Computed values

At the rev-vdW-DF2 level, HfTaSe4 [P-3m1] shows a volume of 23 Å3/atom.
At the r²SCAN level, Ge2 Ta1 Ti1 [Pmm2] (remark: doubtful: it includes the strain energy of another functional's geometry) shows a formation energy from the elements of -0.3 eV per atom.
At the PBE+D3 level, Al2 As2 Bi1 In2 Sb1 [Pmm2] (ε_[010] = -3%, uniaxial) shows a volume of 29 Å3/atom.
According to WC, Mn1 Ni1 Se1 Te1 [P3m1] has a magnetic moment per atom of 0.8 μ_B/atom.
According to rVV10, Cd1 O2 Sn1 [P4/nmm] has a calculated E_g^dir of 1.377 eV.
At the MACE-MPA-0 (machine-learned potential) level, ordered CoNiSi0.5Ge1.5 [Pm] (ε_[010] = -1%, uniaxial) shows a volume of 13 Å3/atom.
At the GGA-PBEsol level, ordered Hf0.5Zr0.5Ge2SiO8 [C2/m] (-0.75% (001) biaxial strain) shows a unit-cell parameter a of 8.828 angstrom, a b lattice parameter of 5.806 angstrom, a c-axis length of 10.09 angstrom, a D_calc of 6.211 g/cc, a mean nearest-neighbor separation of 1.868 angstrom and a smallest first-neighbour distance of germanium of 1.882 angstrom.
According to PW91, La1 Mn1 P1 S1 [P4/nmm] has a magnetic moment per atom of 0.4 μ_B/atom.
According to r²SCAN, Cu2 O5 Sr2 V1 [Immm] has a magnetic moment per atom of 0.0 μ_B/atom.
At the GGA-PBEsol level, ordered Sn0.125Si0.875 [P-4m2] shows a volume of 22 Å3/atom.
At the optB88-vdW level, Pd5 Zr1 [F-43m] (remark: doubtful: it includes the strain energy of another functional's geometry) shows a formation energy from the elements of -0.4 eV per atom.
According to GGA-PBE, Nb1 O4 V1 [Cmmm] has a formation energy from the elements of -2.5 eV per atom.
At the LDA level, N3 Nb1 Ta1 V1 [P3m1] shows a volume of 10 Å3/atom.
According to r²SCAN, Ba1 Be3 O4 [P-62c] has a single-crystal elastic constant C13 of 59.11 GPa, a single-crystal elastic constant C33 of 286.4 GPa, a single-crystal elastic constant C44 of 59.80 GPa, a ν_H of 0.260, a speed of sound (longitudinal, polycrystalline) of 7.597 km/s and a S-wave velocity of the polycrystalline material of 4.325 km/s.
At the GGA-PBE level, ordered MgS0.5Se0.5 [P4/mmm] (ε_[110] = -0.75%, uniaxial) shows a directionally averaged hole effective mass (harmonic mean) of 0.406 m₀, a strain energy per atom of 0.445 meV atom⁻¹ and a longitudinal stress in uniaxial tension (+) or compression (−) of -0.945 GPa.
According to LAK, ordered Mg0.75Zn0.25S [C2/m] (-1.2% (010) biaxial strain) has an electron effective mass of 0.36 m₀.
According to EAM (force field), Fe3 Ni4 Pd2 Pt3 [Pmm2] (shear strain of +3.38% between the [010] and [100] directions) has a strain energy per atom of 3.374 meV atom⁻¹ and a shear component of the stress tensor of 2.551 GPa.
According to GGA-PBEsol, D019 Ti3Sn [P63/mmc] (at 6 GPa) has a unit-cell parameter a of 5.749 angstrom, a c-axis length of 4.635 angstrom, a D_calc of 6.567 g/cc, a mean nearest-neighbor separation of 2.839 angstrom, a smallest first-neighbour distance of tin of 2.865 angstrom and a maximum first-shell bond length around tin of 2.874 angstrom. In experiments on Ti3Sn (P63/mmc) at ambient pressure, the density is 6 g/cm³. In experiments on Ti3Sn (hexagonal D0_19, P63/mmc) at ambient pressure, a = 5.916, c = 4.764 Å (literature value).
According to LDA, VNiP [F-43m] has a magnetic moment per atom of 0.6 μ_B/atom.
At the TPSS level, Nb2 O8 Ru1 W1 [Cmm2] (remark: doubtful: it includes the strain energy of another functional's geometry) shows a formation energy from the elements of -2.0 eV per atom.
At the GGA-PBE level, Nb1 Re1 [Pm-3m] (under 4 GPa pressure) shows a unit-cell parameter a of 3.184 angstrom, a D_calc of 14.36 g/cc, a mean nearest-neighbor separation of 2.758 angstrom and a mean bond length between the Re site and its 8 nearest neighbours of 2.758 angstrom. In the lab, Nb0.5Re0.5 (alloy, σ, P42/mnm) at ambient pressure shows a density of 14.4 g/cm³.
According to GGA-PBEsol, N2 Ta1 V1 [P-6] (uniaxial ε_[1-100] = +1.5%, ε_⊥ = 0) (remark: doubtful) has a density of states N(E) averaged over approximately E_F ± 0.4 eV of 0.319 states/eV per atom.
At the GGA-PBE level, GeTiO4 [P63] (remark: doubtful) shows an electron effective mass of 3.10 m₀.
According to GGA-PBEsol, C3 Pb1 Sn2 [P3m1] (ε_[0001] = -3%, uniaxial) has a unit-cell parameter a of 3.626 angstrom, a c-axis length of 8.578 angstrom, a D_calc of 8.172 g/cc, a mean nearest-neighbor separation of 2.164 angstrom, a smallest first-neighbour distance of lead of 2.225 angstrom and a maximum first-shell bond length around lead of 2.247 angstrom.